K2Co(CO3)2·4H2O (P21/c): calculated and measured properties

Volume. In the lab it is 10.35 Å³/atom (diffraction). Calculations give 9.93 Å³/atom with r2SCAN+U+rVV10.